Calculated properties

| Formula | Symmetry | Case | Method | Remark | Result | expt. |
|---|---|---|---|---|---|---|
| Ca2N | R-3m | - | DFT (PBE) | - | energy of formation -0.77 eV/atom | - |
| HfNb2N3 | P-3m1 | - | DFT (r2SCAN) | - | density of states within about 0.2 eV of the Fermi level 0.408 states/eV per atom | - |
| hafnium tin sulfide (HfSnS₄) | P-3m1 | - | r2SCAN+rVV10 | - | calculated band gap 1.21 eV | - |
| TiW intermetallic | Cmmm | +3.6% [010]/[100] shear strain | DFT (PBEsol) | - | mean distance to the nearest neighbour 2.700 Å; shortest distance from W to its first shell of neighbours 2.700 Å; longest distance from W to its first shell of neighbours 2.793 Å | - |
| aluminum scandium indium nitride (AlScInN₃) | Imm2 | - | PET-MAD-S 1.6+D3(BJ) (machine-learned potential) | - | volume 10.6 Å³/atom | - |
| magnesium oxide (MgO₂) | R-3m | +5.4% [1-100]/[0001] shear strain | GW (G₀W₀@LDA) | - | calculated band gap 5.17 eV | MgO2 (Pa-3): optical gap = 4.41 eV (nanostructure, UV-Vis absorption) |
| SnSi3O8 | R3m | - | DFT (PBE) | - | energy of formation -2.34 eV/atom | - |
| Zn4GeSi3N8 | P-4 | - | mBJ | - | mean electron mass 0.33 m_e | - |
| lead oxide (PbO) | Pmn2₁ | +1.6% biaxial (010) strain at constant perpendicular cell length | rev-vdW-DF2 | - | calculated band gap 1.75 eV | unstrained PbO (phase not stated): band gap = 2.8 eV |
| Al3B3N5As | Amm2 | - | rev-vdW-DF2 | - | mean electron mass 0.40 m_e | - |
| SrBi2O6 | P-31m | -1.5% uniaxial strain along [0001] | DFT (PBEsol) | without LO-TO splitting | top optical phonon 562 cm-1 | - |
| Au₅Sn intermetallic | R32 | under biaxial strain of +0.75% in the (0001) plane | DFT (PBEsol) | doubtful: the k-mesh, or the interpolation on it, may be too coarse | energy relative to the unstrained cell 1.135 meV/atom; mean in-plane stress, positive in tension 1.210 GPa | - |